First-principles data

According to PBE+D3(BJ), InSbSe$_2$Te (space group R3m, No. 160) (remark: without LO-TO splitting) has a highest-frequency Γ mode without LO–TO splitting of 186 cm^-1.

At the HSE06 level, SnSi$_{11}$ (space group P-4m2, No. 115) (+1% biaxial strain in the (001) plane) shows a theoretical minimum vertical band gap of 0.853 eV.

According to revPBE, WTiV$_2$O$_8$ (space group P2/m, No. 10) has a total magnetic moment per atom of 0.28 μ_B/atom.

At the PBE level, RhCo (space group P-6m2, No. 187) (-2% biaxial strain in the (0001) plane) shows a total magnetic moment per atom of 1.24 μ_B/atom.

According to RPBE, ordered TaNbCTe$_{0.5}$S$_{0.5}$ (space group Pmm2, No. 25) has a DOS near E$_F$ (about ±0.2 eV) of 0.462 states/eV per atom.

At the PBEsol level, Zr$_3$Nb$_2$Al$_3$ (space group P6$_3$/mcm, No. 193) shows a theoretical density of 5.977 g/cm^3, a mean nearest-neighbor separation of 2.778 angstrom, a unit-cell edge length a of 8.118 angstrom, a c-axis lattice parameter of 5.261 angstrom and a Zr-site bond length averaged over the 15 nearest neighbours of 3.203 angstrom.

At the r2SCAN level, HfRh$_3$ (space group Pm-3m, No. 221) shows a DOS near E$_F$ (about ±0.2 eV) of 0.787 states/eV per atom, an average Fermi velocity of 4.710 10⁵ m/s and a T$_m$ of 2222 K. Measurements on it find a melting point of 2278 K (quoted from Okamoto's review of the experimental Hf-Rh phase diagram).

According to r2SCAN, vacancy-ordered double perovskite cesium zirconium iodide has a theoretical density of 4.492 g/cm^3, a mean nearest-neighbor separation of 3.166 angstrom, a unit-cell edge length a of 11.83 angstrom and a Zr-site bond length averaged over the 6 nearest neighbours of 2.876 angstrom. Measurements on it find a = 11.613 Å (K2PtCl6 type).

At the PBE level, Li$_2$CdSnGa$_2$ (space group R3m, No. 160) (remark: without LO-TO splitting) shows a highest-frequency Γ mode without LO–TO splitting of 286 cm^-1.

According to HSE06, AgAl$_5$S$_8$ (space group F-43m, No. 216) has a theoretical minimum vertical band gap of 2.321 eV.

At the PBEsol level, InAlNSb (space group Pmm2) (remark: without LO-TO splitting) shows a highest-frequency Γ mode without LO–TO splitting of 728 cm^-1.

According to SevenNet-l3i5 (machine-learned potential), tin monosulfide (space group Pnma, No. 62) (+1% uniaxial strain along [001]) (remark: without LO-TO splitting) has a highest-frequency Γ mode without LO–TO splitting of 264 cm^-1.

According to PET-MAD-S 1.6 (machine-learned potential), Ti$_8$CN$_3$ (space group C222, No. 21) (+1% biaxial strain in the (001) plane) has a cell volume per atom of 12.9 Å³/atom.

At the PET-MAD-S 1.6 (machine-learned potential) level, GeSi$_5$ (space group P3m1, No. 156) (at 4 GPa) shows a lowest ω$_{opt}$(Γ) (< 0 if imaginary) of 57.39 cm^-1.

At the PBE level, ScGaO$_3$ (space group C2/m, No. 12) shows a ΔH$_f$ of -2.59 eV per atom.

At the r2SCAN level, AlSiGeTaO$_8$ (space group I-4m2, No. 119) (+1% biaxial strain in the (001) plane, other dimensions held) (remark: doubtful) shows a harmonic average of the effective mass of holes over crystal directions of 1.456 mₑ.

According to HSEsol, ZnIn$_2$GeO$_6$ (space group P-6m2, No. 187) (on the lattice of ZnIn2SnO6) has a theoretical minimum vertical band gap of 0.362 eV.

According to LDA, SnTiO$_2$Se (space group Pmm2, No. 25) (remark: doubtful) has a cell volume per atom of 16.3 Å³/atom.

According to PBE, ordered Mg$_{0.4}$Cd$_{0.4}$Hg$_{0.2}$Se (space group P3m1, No. 156) has a theoretical density of 5.000 g/cm^3, a mean nearest-neighbor separation of 2.643 angstrom, a unit-cell edge length a of 4.348 angstrom, a c-axis lattice parameter of 35.25 angstrom and a Mg-site bond length averaged over the 4 nearest neighbours of 2.617 angstrom.

At the GFN1-xTB (tight binding) level, indium nitride (space group F-43m, No. 216) (+1.5% uniaxial strain along [110]) (remark: without LO-TO splitting) shows a highest-frequency Γ mode without LO–TO splitting of 423 cm^-1. Experimentally, InN (F-43m) has a highest zone-centre phonon of 457 cm⁻¹ (film, Raman scattering).

At the r2SCAN level, potassium cobalt fluoride (space group P4/mmm, No. 123) (at 1.5 GPa) (remark: doubtful: the run may have ended in a false, metastable or unconverged electronic or spin state) shows a unit-cell edge length a of 3.998 angstrom and a c-axis lattice parameter of 4.038 angstrom.

At the PET-OMAD-S (machine-learned potential) level, cubic barium titanate (space group Pm-3m, No. 221) (+2.25% shear strain between [110] and [001]) shows a strain energy per atom of 2.457 meV/atom and a τ of 2.787 GPa.

According to PBEsol, fcc titanium has an electronic DOS g(E$_F$) of 1.653 states/eV per atom, an average Fermi velocity of 3.591 10⁵ m/s and a ΔE relative to P6/mmm of 70.26 meV/atom.

At the PBE level, Tl$_4$AsF (space group R-3m, No. 166) (+3% uniaxial strain along [11-20]) shows a DOS near E$_F$ (about ±0.2 eV) of 0.374 states/eV per atom.

According to SevenNet-0 (machine-learned potential), NdRuO$_3$ (space group Pm-3m, No. 221) (remark: without LO-TO splitting) has a highest-frequency Γ mode without LO–TO splitting of 683 cm^-1.

At the GFN1-xTB (tight binding) level, InGa$_2$N$_3$ (space group Cm, No. 8) shows a cell volume per atom of 14.2 Å³/atom.

According to LAK, ordered Ta$_{0.5}$Nb$_{0.5}$As$_{0.5}$P$_{0.5}$ (space group Imm2, No. 44) has a cell volume per atom of 17.1 Å³/atom.

At the HSEsol level, Fe$_2$PI (space group P-6m2, No. 187) shows a theoretical band gap of 0.00 eV.

At the PBE level, zinc-blende CdS (space group F-43m) shows an elastic stiffness c44 of 26.12 GPa.

At the PBE level, Ga5AlN6 (space group P3m1) shows a cell volume per atom of 11.6 Å³/atom.

At the LDA level, Y$_3$BiO$_4$Se$_2$ (space group Amm2, No. 38) (-0.5% biaxial strain in the (010) plane) shows a CBM effective mass of 0.95 mₑ.

According to PBEsol, ordered Mg$_{0.25}$Cd$_{0.5}$Zn$_{0.25}$Te (space group P3m1, No. 156) has a cell volume per atom of 32.2 Å³/atom.